C5FeO5 [C2/c], +2% biaxial (001) strain at constant perpendicular cell length
functional: r2SCAN+rVV10
E(ε) − E(0): 0.834 meV atom⁻¹
avg. in-plane stress (+ = tension): 0.408 GPa

BaPbF6 [R-3]
functional: PET-MAD-S 1.6+D3(BJ) (machine-learned potential)
modulus of rigidity (Hill average): 24.53 GPa
isotropic Young's modulus in the Voigt–Reuss–Hill (VRH) scheme: 62.25 GPa
C11: 85.56 GPa
C12: 25.30 GPa
C13: 16.30 GPa
C33: 119.4 GPa

Mn4Ru3Al [Immm]
functional: PBEsol
density: 9.158 g cm⁻³
mean NN distance: 2.474 Å
lattice parameter along the a axis: 4.157 Å
b lattice parameter: 4.304 Å
c-axis length: 11.14 Å
mean distance between the ruthenium site and the 14 closest atoms: 2.715 Å

In4Sn4BiSb3 [Cm]
functional: r2SCAN
density: 7.004 g cm⁻³
mean NN distance: 3.032 Å

Ir2Co5 [R-3m], (0001) biaxial strain, ε = +0.75%
functional: PET-OMat-S (machine-learned potential)
E(ε) − E(0): 2.096 meV atom⁻¹
avg. in-plane stress (+ = tension): 3.578 GPa

BeZn3Cd6S2Te8 [P1]
functional: MACE-MPA-0 (machine-learned potential)
volume: 30.7 Å³/atom

AsOF [P2_1], (010) biaxial strain, ε = +0.5%
functional: rev-vdW-DF2
hole effective mass (harmonic mean over directions): 1.899 m0
E(ε) − E(0): -0.107 meV atom⁻¹
avg. in-plane stress (+ = tension): 0.147 GPa

MnPtPdZn [F-43m], at p = 4 GPa
functional: CHGNet 0.3.0 (machine-learned potential)
volume: 14.4 Å³/atom

C4H8N10O8 [P-1], at p = 2 GPa
functional: r2SCAN+D3(BJ)
volume: 8.7 Å³/atom
measured: C4H8N10O8 (P-1) at ambient pressure: volume 9.79 Å³/atom (296 K, diffraction)

PbGeGa2F10 [C2]
functional: HSE06+BSE
n at 589 nm including e–h interaction: 1.798

La2PbI2 [R-3m]
functional: rev-vdW-DF2
volume: 40.1 Å³/atom

TiZrVTe6 [Cm], (001) biaxial strain, ε = +0.8%
functional: rVV10
volume: 29.1 Å³/atom